Simulation summary

We ran GGA-PBE on RuNb4VN6 in P3m1 and found that its density of electronic states g(E) within roughly 0.4 eV on either side of the Fermi level is 0.534 states/eV per atom.
We ran LDA on CoNi2B3 in Cmcm and found that its density of electronic states g(E) within roughly 0.4 eV on either side of the Fermi level is 0.421 states/eV per atom.
We ran LDA on Ta6VC7 in Immm and found that its density of electronic states g(E) within roughly 0.4 eV on either side of the Fermi level is 0.381 states/eV per atom.
When NbSSe in P-6m2 (+3% uniaxial strain along [0001]) is calculated with PBE+D3(BJ) (remark: doubtful), the density of electronic states g(E) within roughly 0.4 eV on either side of the Fermi level is 0.694 states/eV per atom.
When GaB5N4Sb2 in Amm2 is calculated with LDA, the density of electronic states g(E) within roughly 0.4 eV on either side of the Fermi level is 0.307 states/eV per atom.
When Cd2Nb in Fddd is calculated with GGA-PBEsol, the density of electronic states g(E) within roughly 0.4 eV on either side of the Fermi level is 0.628 states/eV per atom.
We ran GGA-PBEsol on TaNbC2 in P-6 (-3% biaxial strain in the (10-10) plane, other dimensions held) and found that its density of electronic states g(E) within roughly 0.4 eV on either side of the Fermi level is 0.564 states/eV per atom, its E(ε) − E(0) is 46.16 meV per atom and its average of the two in-plane principal stresses (tension taken as positive) is -21.05 GPa.
We ran GGA-PBEsol on CaLaAuSi3 in Amm2 (on the lattice of BaLaAuSi3) (remark: doubtful) and found that its density of electronic states g(E) within roughly 0.4 eV on either side of the Fermi level is 0.421 states/eV per atom.
We ran r2SCAN+rVV10 on HfZrV2S8 in P2/m (spins alternating (001) planes) and found that its density of electronic states g(E) within roughly 0.4 eV on either side of the Fermi level is 0.393 states/eV per atom and its maximum local spin moment is 1.220 μ_B.
We ran GGA-PBE on AgPd6AuSn4 in P-3m1 (remark: doubtful) and found that its density of electronic states g(E) within roughly 0.4 eV on either side of the Fermi level is 0.376 states/eV per atom.
When TaHf7Si8 in Pmmm is calculated with r²SCAN, the density of electronic states g(E) within roughly 0.4 eV on either side of the Fermi level is 0.453 states/eV per atom.
When NbMoS3Se in P3m1 (at 3 GPa) is calculated with r2SCAN+D3(BJ), the density of electronic states g(E) within roughly 0.4 eV on either side of the Fermi level is 0.344 states/eV per atom.
When TiMoSe4 in Pmma (at 1 GPa) is calculated with r2SCAN+rVV10, the density of electronic states g(E) within roughly 0.4 eV on either side of the Fermi level is 0.522 states/eV per atom.
When TaMo3SeTe7 in P3m1 is calculated with LDA (remark: doubtful), the density of electronic states g(E) within roughly 0.4 eV on either side of the Fermi level is 0.286 states/eV per atom.
When Hf3Si3As8 in Imm2 is calculated with r²SCAN, the density of electronic states g(E) within roughly 0.4 eV on either side of the Fermi level is 0.309 states/eV per atom.
We ran GGA-PBEsol on TiSn3S8 in Cmmm (at 1.5 GPa) and found that its density of electronic states g(E) within roughly 0.4 eV on either side of the Fermi level is 0.378 states/eV per atom.
When Mn2CoNi in Pmmm (at 4 GPa) is calculated with GGA-PBE, the density of electronic states g(E) within roughly 0.4 eV on either side of the Fermi level is 1.263 states/eV per atom and the maximum local spin moment is 2.346 μ_B.
We ran GGA-PBEsol on Na9Ga4 in Cmcm (on the lattice of Na9Sn4) and found that its density of electronic states g(E) within roughly 0.4 eV on either side of the Fermi level is 0.476 states/eV per atom.
We ran PBE+D3(BJ) on WMo3Se3Te5 in Pm (+1.5% biaxial strain in the (001) plane) and found that its density of electronic states g(E) within roughly 0.4 eV on either side of the Fermi level is 0.336 states/eV per atom, its E(ε) − E(0) is 5.160 meV per atom and its average of the two in-plane principal stresses (tension taken as positive) is 2.456 GPa.
When Zr3Ti2Si3 in P6_3/mcm is calculated with LDA, the density of electronic states g(E) within roughly 0.4 eV on either side of the Fermi level is 0.606 states/eV per atom.
Experiment gives CsMn2P2 (I4/mmm) an ordered moment of 2.94 μB (for Mn, at 3.5 K, by neutron diffraction, on a powder). We ran GGA-PBEsol on CsMn2P2 in I4/mmm (spins alternating (001) planes) and found that its density of electronic states g(E) within roughly 0.4 eV on either side of the Fermi level is 0.666 states/eV per atom, its maximum local spin moment is 1.810 μ_B and its energy referenced to the solution from a ferromagnetic initial guess is -4.70 meV per Mn atom.
We ran GGA-PBEsol on W3MoGeSi7 in Imm2 (+2.4% biaxial strain in the (001) plane, other dimensions held) and found that its density of electronic states g(E) within roughly 0.4 eV on either side of the Fermi level is 0.148 states/eV per atom and its average of the two in-plane principal stresses (tension taken as positive) is 11.68 GPa.
When cobalt digermanide in Cmce (+1% uniaxial strain along [010]) is calculated with vdW-DF2, the density of electronic states g(E) within roughly 0.4 eV on either side of the Fermi level is 0.435 states/eV per atom.
When AuAg8In2Sb in Amm2 (+1.6% biaxial strain in the (001) plane, other dimensions held) is calculated with GGA-PBEsol, the density of electronic states g(E) within roughly 0.4 eV on either side of the Fermi level is 0.299 states/eV per atom, the E(ε) − E(0) is 6.469 meV per atom and the average of the two in-plane principal stresses (tension taken as positive) is 3.341 GPa.
We ran GGA-PBE on FeB-type titanium monosilicide in Pnma and found that its density of electronic states g(E) within roughly 0.4 eV on either side of the Fermi level is 0.386 states/eV per atom.
When HfZrTiN3 in P3m1 (+1.6% biaxial strain in the (0001) plane) is calculated with r²SCAN, the density of electronic states g(E) within roughly 0.4 eV on either side of the Fermi level is 0.351 states/eV per atom, the E(ε) − E(0) is 8.656 meV per atom and the average of the two in-plane principal stresses (tension taken as positive) is 7.755 GPa.
When Si7C3Ge4 in R3m (-3% biaxial strain in the (0001) plane) is calculated with LDA, the density of electronic states g(E) within roughly 0.4 eV on either side of the Fermi level is 0.188 states/eV per atom.
We ran GGA-PBE on TaW2N3 in P-6m2 and found that its density of electronic states g(E) within roughly 0.4 eV on either side of the Fermi level is 0.384 states/eV per atom.
We ran GGA-PBE on SnPt3SSe7 in Pm and found that its density of electronic states g(E) within roughly 0.4 eV on either side of the Fermi level is 0.196 states/eV per atom.
When Hf4Zr2CP5 in Cm is calculated with GGA-PBEsol, the density of electronic states g(E) within roughly 0.4 eV on either side of the Fermi level is 0.373 states/eV per atom.
We ran rSCAN on Ta3Te4 in P63/m and found that its density of electronic states g(E) within roughly 0.4 eV on either side of the Fermi level is 0.347 states/eV per atom.
We ran LAK on CoAg2Al2 in R-3m (no spin) and found that its density of electronic states g(E) within roughly 0.4 eV on either side of the Fermi level is 0.570 states/eV per atom.